{"compound": "Fe3Ni2", "space_group": "C2/m", "experiment": "Fe0.6Ni0.4 (alloy, Fm-3m): saturation moment per atom = 1.78 μB (magnetisation)", "method": "DFT (r2SCAN)", "net spin moment [μB/atom]": 1.92}
{"compound": "monoclinic NiI2", "space_group": "C2/m", "system": "under uniaxial strain of -2.4% in the [100] direction, other dimensions fixed", "method": "DFT-PBE", "net spin moment [μB/atom]": 0.00}
{"compound": "MnTiO4", "space_group": "Cmmm", "method": "DFT (LDA)", "net spin moment [μB/atom]": 0.00}
{"compound": "Pb2PtMoF12", "space_group": "C2/m", "method": "DFT-PBE", "net spin moment [μB/atom]": 0.12}
{"compound": "orthorhombic Zr3MnNi2Si6", "space_group": "Immm", "method": "DFT-PBE", "net spin moment [μB/atom]": 0.00}
{"compound": "orthorhombic CrTaO4", "space_group": "Pmn2_1", "system": "collinear AFM, moments changing sign from one (001) plane to the next", "method": "DFT-PBEsol", "net spin moment [μB/atom]": 0.00}
{"compound": "trigonal CrZr4NbN6", "space_group": "P-3m1", "method": "DFT (LDA)", "net spin moment [μB/atom]": 0.15}
{"compound": "rhombohedral RuCo", "space_group": "R-3m", "method": "WC", "remark": "not the ground state; doubtful", "net spin moment [μB/atom]": 0.23}
{"compound": "orthorhombic MnPtTe2", "space_group": "Pmma", "system": "-1% strain applied along the [100] axis", "method": "DFT (r2SCAN)", "remark": "doubtful: it relaxed to a cell whose proportions differ from the given one's by over 8%", "net spin moment [μB/atom]": 1.05}
{"compound": "monoclinic KCr3O8", "space_group": "C2/m", "method": "DFT-PBEsol", "net spin moment [μB/atom]": 0.25}
{"compound": "NaCrGe2O6", "space_group": "C2/c", "method": "DFT (r2SCAN)", "net spin moment [μB/atom]": 0.30}
{"compound": "rhombohedral Ni3Fe", "space_group": "R-3m", "system": "pressure: 3 GPa", "experiment": "Fe0.25Ni0.75 (Pm-3m) at ambient pressure: saturation moment per atom = 1.22 μB (single crystal, 300 K, atomically ordered, volume magnetization)", "method": "WC", "net spin moment [μB/atom]": 1.09}
{"compound": "triclinic H12CuSnN2O6", "space_group": "P-1", "system": "+3% equibiaxial strain in (100)", "method": "hybrid DFT (HSE06)", "net spin moment [μB/atom]": 0.05}
{"compound": "hexagonal Mn2CoNiGe2", "space_group": "P-6m2", "method": "DFT-PBEsol", "net spin moment [μB/atom]": 0.91}
{"compound": "CuInSn2O6", "space_group": "Pmm2", "method": "HSE03", "net spin moment [μB/atom]": 0.01}
{"compound": "monoclinic H2MnO2", "space_group": "C2/m", "system": "+2% strain applied along the [100] axis", "method": "LAK", "net spin moment [μB/atom]": 0.00}